Compound, Space group, System, Method, Result, expt.
rhombohedral Pd4Th3, R-3, -, "r2SCAN+rVV10, from the Fermi surface", directionally averaged Drude plasma energy 2.61 eV, -
cubic SnCsF3, Pm-3m, -, r²SCAN, computed Kane parameter E_p for the transition across the lowest direct bandgap 6.72 eV, -
Re2Be, P63/mmc, -, PBEsol, "ρ_el-ph (T = 300 K, lowest-resistivity direction) 15.35 μΩ-cm; ratio of the largest to the smallest principal resistivity 1.30; resistivity of a square wire of width 8 nm at 300 K 27.2 μΩ-cm", -
hexagonal Bi2HgAu3, P-6m2, -, r²SCAN, heat of formation 0.02 eV/atom, -
orthorhombic Au4SrNa, Imm2, -, PBEsol with the coupling to phonons, linear specific heat coefficient 4.84 mJ/(mol K²), -
tetragonal NiPt2Ge, I4/mcm, -, r²SCAN, D_calc 15.53 g/cc; formation energy with respect to competing phases 57 meV per atom; E_coh 5.25 eV/atom; density of states at the Fermi energy 0.28 per eV per atom, -
hexagonal ReZrSi, P-62m, -, PBE, D_calc 10.45 g/cc; E_coh 6.97 eV/atom; density of states at the Fermi energy 0.27 per eV per atom, -
rhombohedral NbCa3ON3, R3m, "temperature: 600, bands: hse06, doping: 21", r2SCAN's bands fitted to HSE06's (with spin-orbit coupling), "E_g used (HSE06+SOC, < 0 for band overlap) 2.93 eV", -
cubic Pb3Cd, Pm-3m, -, r²SCAN, volume per atom 29.2 A^3/atom, -
orthorhombic Mn2KSbSe, Cmcm, -, r2SCAN+rVV10, electron DOS mass 1.95 m0; electron effective mass in the lightest direction 1.14 m0; m*_e along the heaviest axis 1.59 m0; splitting between the lowest and next conduction bands at the conduction band minimum 0.23 eV; density of states effective mass of holes m_dh 3.02 m0; smallest principal effective mass of holes 1.01 m0, -
tetragonal Zn2Pt2Ba, I4/mmm, -, r²SCAN, "phonon-limited resistivity at 300 K along the most conductive direction (r2SCAN) 16.02 μΩ-cm; resistivity anisotropy ρ_max/ρ_min (r2SCAN) 1.23; phonon contribution to the resistivity at 77 K (Ziman formula, r2SCAN meta-GGA) 3.47 μΩ-cm; temperature coefficient of the phonon-limited resistivity at 300 K in r2SCAN 0.346 % per K; Drude relaxation time at 300 K (r2SCAN) 15.5 fs; ħω_p (r²SCAN) 4.29 eV", -
Ge(TeO3)2, P21, -, r²SCAN, volume per atom 14.4 A^3/atom, "Ge(TeO3)2 (P21/c): volume = 14.81 Å³/atom (293 K, diffraction)"